Computed values

Compound	Symmetry	Case	Functional	Remark	Mean atomic volume [Å^3/atom]	experiment
α′-Ag3In	Pm-3m	uniaxially strained by -1% along [111]	LAK	doubtful: the k-mesh, or the interpolation on it, may be too coarse	20.5	unstrained Ag3In (Pm-3m): volume = 17.79 Å³/atom (diffraction)
rock-salt SrO	Fm-3m	-	PBEsol+D3	-	16.6	volume = 17.18 Å³/atom (diffraction)
Sn5Ge3Si2	R3m	-	GGA-PBEsol	-	28.0	-
ordered Mg0.4Zn0.6Se0.8Te0.2	Imm2	-	SevenNet-0 (machine-learned potential)	-	26.1	-